{"compound": "Ga5Al2Sb7", "space_group": "Cm", "method": "r2SCAN+D3(BJ)-ATM+SOC", "calculated maximum gap around the Fermi energy [eV]": 0.387, "calculated occupied-unoccupied gap [eV]": 0.387}
{"compound": "Bi2Sb2S3Te3", "system": "neutral Te vacancy (6-fold site) in a sheet, 20-atom cell", "method": "hybrid DFT (HSE06)", "calculated maximum gap around the Fermi energy [eV]": 0.674, "calculated occupied-unoccupied gap [eV]": 0.217}
{"compound": "Ta2O5 (tantala)", "space_group": "#55", "system": "W substituting for Ta, W doping level: 25%", "method": "vdW-DF-cx", "calculated maximum gap around the Fermi energy [eV]": 2.612, "calculated occupied-unoccupied gap [eV]": 0.000, "measured": "undoped Ta2O5 (phase not stated): band gap = 3.9 eV"}
{"compound": "RbCl3", "space_group": "#166", "method": "DD-r2SCANH", "calculated maximum gap around the Fermi energy [eV]": 6.248, "calculated occupied-unoccupied gap [eV]": 6.248}
{"compound": "CsH4AlO2F4", "space_group": "C2/c", "system": "neutral Al interstitial, 24-atom cell", "method": "hybrid DFT (HSE06)", "calculated maximum gap around the Fermi energy [eV]": 3.454, "calculated occupied-unoccupied gap [eV]": 2.359, "M_tot per cell [μ_B]": 1}
{"compound": "MgK2C2O6", "space_group": "#166", "system": "neutral H interstitial, periodic cell with 33 atoms", "method": "GAM", "calculated maximum gap around the Fermi energy [eV]": 2.643, "calculated occupied-unoccupied gap [eV]": 1.469}
{"compound": "Zn6MgO7", "space_group": "#119", "system": "Fe substituting for Zn (site 3 of 3), Fe doping level: 8.33%", "method": "hybrid DFT (HSE06)", "remark": "doubtful", "calculated maximum gap around the Fermi energy [eV]": 1.393}
{"compound": "Fe2PbP4O14", "space_group": "#2", "system": "neutral Pb-on-Fe antisite (site 2 of 2), periodic cell with 42 atoms", "method": "DD-RSH-CAM", "remark": "not the ground state; doubtful", "calculated maximum gap around the Fermi energy [eV]": 2.242}
{"compound": "PdTiGe", "space_group": "#216", "method": "M06-SX", "calculated maximum gap around the Fermi energy [eV]": 0.975, "calculated occupied-unoccupied gap [eV]": 0.975}
{"compound": "ordered In0.375Ga0.5Al0.125Sb", "space_group": "#8", "method": "hybrid DFT (HSE06)", "calculated maximum gap around the Fermi energy [eV]": 0.287, "calculated occupied-unoccupied gap [eV]": 0.287}
{"compound": "ZnSiO3 (zinc metasilicate)", "space_group": "#160", "system": "N substituting for O (site 1 of 3), N doping level: 4.76%", "method": "hybrid DFT (HSE06)", "calculated maximum gap around the Fermi energy [eV]": 2.829, "calculated occupied-unoccupied gap [eV]": 2.829, "M_tot per cell [μ_B]": 1, "largest local spin magnetic moment μ_spin [μ_B]": 0.588}
{"compound": "In3Sc4YN8", "space_group": "#6", "system": "O substituting for N (site 5 of 8), 1 out of 16", "method": "hybrid DFT (HSE06)", "calculated maximum gap around the Fermi energy [eV]": 2.176, "calculated occupied-unoccupied gap [eV]": 0.000}
{"compound": "NbBiBa2O6", "space_group": "#15", "system": "Pb substituting for Ba (site 2 of 2), 1 out of 8", "method": "HISS", "calculated maximum gap around the Fermi energy [eV]": 4.449, "calculated occupied-unoccupied gap [eV]": 4.449, "measured": "NbBiBa2O6 (double perovskite, R-3): band gap = 2.8 eV (film, 300 K, UV-vis-NIR absorption)"}
{"compound": "Al2Ga4P3Sb3", "space_group": "#8", "system": "Si substituting for Al (next to 4 Sb), Si doping level: 16.7%", "method": "hybrid DFT (HSE06)", "calculated maximum gap around the Fermi energy [eV]": 1.117, "calculated occupied-unoccupied gap [eV]": 0.000}
{"compound": "ordered AlAs0.125Sb0.875", "space_group": "#156", "system": "Se substituting for Sb (site 2 of 7), 1 out of 21", "method": "DFT (r2SCAN)", "calculated maximum gap around the Fermi energy [eV]": 0.767, "calculated occupied-unoccupied gap [eV]": 0.000}
{"compound": "SrHOI", "space_group": "#12", "method": "RS-DDH", "calculated maximum gap around the Fermi energy [eV]": 6.066, "calculated occupied-unoccupied gap [eV]": 6.066}